Simulation summary

alpha-elemental tin(110) in #227, slab thickness 11.7 Å, H-passivated; PBE (remark: doubtful: the gap is so narrow that the bands may be crossed or inverted); calculated E_g (direct): 0.085 eV; vs lab value: bulk Sn (Fd-3m): band gap 0 eV (at an unstated temperature)
wurtzite magnesium monoxide(10-10), thickness t = 5.7 Å; HSE03; calculated E_g (direct): 4.258 eV; vs lab value: bulk MgO (rock salt, Fm-3m): band gap 7.83 eV
Ga3P2As(110) in #36, thickness t = 3.8 Å; HSE06@PBE; calculated E_g (direct): 2.932 eV
silver bismuth sulphide (AgBiS2) in #166, (11-20)-oriented surface, thickness t = 8.1 Å; PBE0@PBE; calculated E_g (direct): 2.400 eV